PW91 run on thallium lead iodide TlPbI₃ in Pm-3m, under 6 GPa finished: conduction-band effective mass = 0.05 m_e
DFT-PBE run on tantalum vanadium telluride TaVTe₈ in P422, under biaxial strain of +2.4% in the (110) plane finished: electronic density of states near the Fermi level (within about 0.2 eV) = 0.284 states/eV per atom, spin polarization around the Fermi energy = -0.98 %, maximum local spin moment = 0.904 μ_B, E_strain = 7.220 meV atom⁻¹, average in-plane normal stress (+ tensile, − compressive) = 1.536 GPa
PET-OMat-S (machine-learned potential) run on BaMnSb2 in I4/mmm, -0.5% biaxial strain in the (001) plane finished: volume per atom = 30.4 Å^3/atom [experiment: unstrained BaMnSb2 (I4/mmm): volume 31.22 Å³/atom (diffraction)]
PET-OMAD-S (machine-learned potential) run on strontium copper tungsten sulfide Sr₂CuWS₆ in Fm-3m finished: GH = 10.30 GPa, isotropic Young's modulus in the Voigt–Reuss–Hill (VRH) scheme = 29.60 GPa, C11 = 85.87 GPa, C12 = 74.41 GPa, C44 = 15.25 GPa
PBE+D3(BJ) run on Ga₃As₂Sb in P3m1 finished: volume per atom = 24.8 Å^3/atom
HSE03 run on GeSc2Te4, sheet (remark: doubtful: the k-mesh, or the interpolation on it, may be too coarse) finished: electron work function = 4.84 eV
optB86b-vdW run on Ge₃Si in P3m1 finished: volume per atom = 22.9 Å^3/atom
DFT (LDA) run on dwornikite (H₂NiSO₅), uniaxial strain ∥ [001]: +1% finished: maximum local spin moment = 1.599 μ_B
MACE-MPA-0 (machine-learned potential) run on scandium zirconium tantalum oxide ScZr₂TaO₈ in I-4 finished: ΔEf = -3.38 eV/atom
rVV10 run on tin cadmium oxide SnCdO₂ in P4mm finished: volume per atom = 17.9 Å^3/atom
PET-MAD-S 1.6 (machine-learned potential) run on Al₄Sb₃As in P3m1 finished: volume per atom = 27.9 Å^3/atom
DFT (LDA) run on silver copper chloride AgCuCl₂ in P3m1, under biaxial strain of +1.2% in the (0001) plane finished: reciprocal of the direction-averaged inverse hole effective mass = 0.645 m_e, E_strain = 0.494 meV atom⁻¹, average in-plane normal stress (+ tensile, − compressive) = 0.424 GPa
DFT-PBEsol run on LaAg2 in P6/mmm finished: electronic density of states near the Fermi level (within about 0.2 eV) = 0.883 states/eV per atom, average vF = 4.201 10⁵ m/s
DFT-PBEsol run on CdSn5O6, sheet, on the lattice of MgSn5O6 (remark: doubtful) finished: ionization potential (IP) = 4.97 eV
DFT-PBEsol run on indium gallium aluminum nitride In₂GaAlN₄ in I-4, strained +1.5% in shear between [100] and [001] finished: mean nearest-neighbor separation = 1.969 angstrom, shortest bond length from N to its first coordination sphere = 1.895 angstrom, longest N bond length in the first coordination shell = 2.161 angstrom
AM05 run on Mn-Au compound MnAu₂ in I4/mmm, under biaxial strain of -1.5% in the (001) plane finished: volume per atom = 15.8 Å^3/atom
SevenNet-l3i5 (machine-learned potential) run on HfVSe4 in Pc, +0.75% biaxial strain in the (001) plane finished: E_strain = 0.701 meV atom⁻¹, average in-plane normal stress (+ tensile, − compressive) = 0.675 GPa
DFT-PBEsol run on lithium fluoride LiF in Fm-3m, uniaxial strain ∥ [001]: +1.6% finished: conduction-band effective mass = 0.89 m_e
DFT (r2SCAN) run on rubidium manganese fluoride Rb₃Mn₂F₉ in P6₃/mmc finished: total magnetic moment per atom = 0.57 μ_B/atom
GLLB-SC run on Mg4CBr4 in I4/mmm, at 3 GPa (remark: doubtful) finished: reciprocal of the direction-averaged inverse hole effective mass = 0.701 m_e
DFT-PBE run on B2NSb in R3m finished: ΔEf = 0.66 eV/atom
TPSS run on hexagonal MgB₂ finished: calculated energy band gap = 0.00 eV [experiment: band gap 0 eV (a metal, no gap)]
DFT-PBE run on zirconium molybdenum oxide ZrMoO₄ in P2₁ (remark: doubtful: it includes the strain energy of another functional's geometry) finished: ΔEf = -2.49 eV/atom
DFT (r2SCAN) run on yttrium titanium aluminum carbide Y₃Ti₃Al₂C₂ in P4mm, under biaxial strain of +4.5% in the (100) plane finished: electronic density of states near the Fermi level (within about 0.2 eV) = 0.790 states/eV per atom